DFT results

UPtAl (space group P6̄2m) by PBEsol+SOC => density of states within about 0.2 eV of the Fermi energy 1.625 states/eV per atom, largest atomic spin magnetic moment 1.541 Bohr magnetons, maximum on-site orbital magnetic moment (absolute value) 1.875 Bohr magnetons [experimental value: ordered moment 1.18 μB (for U, 2 K, polarised neutron diffraction in 9.6 T)]
BaPtGe3 (space group I4mm), (100) surface, 6.8 Å film by r2SCAN meta-GGA (remark: doubtful) => density of states within about 0.2 eV of the Fermi energy 0.425 states/eV per atom
AgCuAu₂Sn₂ (110) surface (space group Cmme), 10.6 Å thin film by BEEF-vdW => density of states within about 0.2 eV of the Fermi energy 0.374 states/eV per atom
ZrCu₂Si₂ (100) surface (space group I4/mmm), 7.4 Å thin film by r2SCAN+SOC => density of states within about 0.2 eV of the Fermi energy 0.531 states/eV per atom
NbW₄S₈Se₂ (space group Cm), two-dimensional crystal, 1 ML by r2SCAN+rVV10 => density of states within about 0.2 eV of the Fermi energy 0.238 states/eV per atom
La₂AsTe (110) surface (space group P4/mmm), 12.5 Å thin film by HSE03 (remark: doubtful) => density of states within about 0.2 eV of the Fermi energy 0.308 states/eV per atom
WMn₂Al (110) surface (space group Fm3̄m), 6.2 Å thin film by r2SCAN meta-GGA => density of states within about 0.2 eV of the Fermi energy 0.600 states/eV per atom, degree of spin polarisation around E_F -42.87 %, largest atomic spin magnetic moment 2.871 Bohr magnetons
RuPt (110) surface (space group P4/nmm), 3.8 Å thin film by r2SCAN+D3(BJ)-ATM => density of states within about 0.2 eV of the Fermi energy 1.392 states/eV per atom
SrCuCrAs2 (space group I-4m2), (100) surface, 8.0 Å film by HSE06 hybrid DFT => density of states within about 0.2 eV of the Fermi energy 0.190 states/eV per atom, degree of spin polarisation around E_F 100 %, largest atomic spin magnetic moment 3.520 Bohr magnetons
Pd3CuZn (space group Cmcm), (001) surface, 4.0 Å film by DFT (PBEsol) => density of states within about 0.2 eV of the Fermi energy 0.792 states/eV per atom
Au4Cu2Zn3 (space group C2/m), (010) surface, 7.6 Å film by DFT-LDA (remark: doubtful) => density of states within about 0.2 eV of the Fermi energy 0.319 states/eV per atom
Zr₂Fe₃Si (101̄0) surface (space group P6₃/mmc), 8.5 Å thin film by HSE06 hybrid DFT => density of states within about 0.2 eV of the Fermi energy 0.447 states/eV per atom, degree of spin polarisation around E_F -16.60 %, largest atomic spin magnetic moment 3.271 Bohr magnetons